How well do first-principles methods describe AuSe (C2/m)?

### Volume
| source | value | notes |
|---|---|---|
| r2SCAN+D4 | 26.6 Å³/atom | calculated |
| measured | 23.11 Å³/atom | diffraction |